Computed values

When monoclinic SrGa4O7 (space group C2/c, monoclinic) (+1.6% [001] uniaxial strain) is calculated with N12-SX, the calculated band-gap energy is 4.64 eV.
When rhombohedral KLaO2 (space group R3m, rhombohedral) is calculated with RS-DDH, the calculated band-gap energy is 6.12 eV.
When MgZnSSe (space group R3m) (+3% biaxial strain in the (10-10) plane, other dimensions held) is calculated with hybrid DFT (HSE06), the calculated band-gap energy is 2.43 eV.
When tetragonal CuMnAs (space group P4/nmm, tetragonal) ((001)-plane biaxial strain: -2%) is calculated with MS-B86bl (remark: not the ground state), the calculated band-gap energy is 0.00 eV.
When orthorhombic ScGaAlN3 (space group Imm2, orthorhombic) (at 5 gigapascals) is calculated with evGW@r²SCAN, the calculated band-gap energy is 3.52 eV.
When CsHPo (space group Amm2) is calculated with hybrid DFT (HSE06), the calculated band-gap energy is 0.00 eV.
We ran PBEsol+SOC on hexagonal FeB2 (space group P6/mmm, hexagonal) and found that its calculated band-gap energy is 0.00 eV.
We ran hybrid DFT (HSE06) on cubic ordered FrBa0.5Sr0.5F3 (space group Fm-3m, cubic) (+2% (111) biaxial strain, out-of-plane dimension fixed) and found that its calculated band-gap energy is 7.31 eV.
When MgZnS2 (space group P-4m2) is calculated with WC, the calculated band-gap energy is 2.49 eV.
When monoclinic Ca2TaN3 (space group C2/c, monoclinic) is calculated with HSEsol+SOC, the calculated band-gap energy is 2.19 eV.
We ran DFT (r2SCAN) on ZnCdSe2 (space group Cm) and found that its calculated band-gap energy is 1.35 eV. In experiments on ZnCdSe2 (alloy, F-43m), the band gap is 2.1 eV (experimental value quoted from Adachi's 2009 compilation).
When trigonal AlB2N3 (space group P3m1, trigonal) (+1% [11-20] uniaxial strain) is calculated with M06-2X, the calculated band-gap energy is 7.24 eV.
When tetragonal ZnIn2Te4 (space group P-42m, tetragonal) is calculated with LDA (VWN), the calculated band-gap energy is 0.58 eV. Experimentally, ZnIn2Te4 (β, chalcopyrite type) has a band gap of 1.4 eV.
We ran HSE12s on rhombohedral ordered InP0.75As0.25 (space group R-3m, rhombohedral) and found that its calculated band-gap energy is 0.00 eV.
When trigonal TiNb2Ta2N5 (space group P3m1, trigonal) (fixed TiNb2Mo2N5 cell) is calculated with DFT-LDA, the calculated band-gap energy is 0.00 eV.
We ran HSE06+D3(BJ) on C6H4ClNO2 (space group P1) (at 1 GPa) and found that its calculated band-gap energy is 4.22 eV.
We ran DFT (r2SCAN) on Ga4PN3 (space group Cm) and found that its calculated band-gap energy is 0.00 eV.
When tetragonal AgGaGeSe4 (space group I-4, tetragonal) (+1.2% [100] uniaxial strain) is calculated with hybrid DFT (HSE06), the calculated band-gap energy is 2.16 eV. When unstrained Ag0.5Ga0.5Ge0.5Se2 (alloy, I-42d) is measured, the band gap is 1.86 eV.
We ran GFN1-xTB (tight binding) on wurtzite Si0.5Ge0.5 (space group P63mc, hexagonal) and found that its calculated band-gap energy is 0.46 eV. Experiment gives Si0.5Ge0.5 (alloy, amorphous) an optical gap of 1.45 eV (film, hydrogenated a-Si,Ge:H, about 50 at.% Ge, glow discharge, Tauc plot).
We ran hybrid DFT (HSE06) on monoclinic MgAg2Al2 (space group C2/m, monoclinic) (at 3 gigapascals) and found that its calculated band-gap energy is 0.00 eV.
When rhombohedral FeF3 is calculated with r²SCAN+SOC (remark: not the ground state), the calculated band-gap energy is 1.24 eV.
We ran DFT-LDA on monoclinic Ga2Al2N3Sb (space group Cm, monoclinic) and found that its calculated band-gap energy is 0.00 eV.
When trigonal SrIn2H2 (space group P-3m1, trigonal) is calculated with WC, the calculated band-gap energy is 0.00 eV.
When rhombohedral TiSiC2 (space group R3m, rhombohedral) ((0001)-plane biaxial strain: -1%) is calculated with SCAN+rVV10, the calculated band-gap energy is 1.18 eV.
When hexagonal Ti3Cd (space group P63/mmc, hexagonal) is calculated with hybrid DFT (HSE06), the calculated band-gap energy is 0.00 eV.
We ran HSEsol on tetragonal InBi (space group P4/nmm, tetragonal) (+1.5% shear deformation between [100] and [001]) and found that its calculated band-gap energy is 0.00 eV.
We ran DD-PBE0 on hexagonal SrCaNBr (space group P63mc, hexagonal) and found that its calculated band-gap energy is 3.79 eV.
When tetragonal SrNi2B2N (space group I4/mmm, tetragonal) (fixed SrRh2B2N cell) is calculated with DFT (r2SCAN), the calculated band-gap energy is 0.00 eV.
We ran M06-HF on rock-salt MgSe (space group Fm-3m) and found that its calculated band-gap energy is 7.40 eV. In the lab, MgSe (zincblende, F-43m) shows a band gap of 4.0 eV.
When monoclinic Co2NiAl3 (space group C2/m, monoclinic) is calculated with hybrid DFT (HSE06), the calculated band-gap energy is 0.00 eV.
We ran M05-2X on Cd6S3SeTe2 (space group P3m1) and found that its calculated band-gap energy is 2.94 eV.
When NiAs-type AlAs (+2.4% (0001) biaxial strain, out-of-plane dimension fixed) is calculated with DFT (r2SCAN), the calculated band-gap energy is 0.00 eV. In the lab, unstrained AlAs (F-43m) shows a band gap of 2.16 eV (approximate).